Simulation summary

Ba (elemental barium) in Fm-3m by r²SCAN -> atomic volume 66.8 Å3/atom [experimental value: Ba (Im-3m): volume 62.50 Å³/atom (5 K, diffraction)]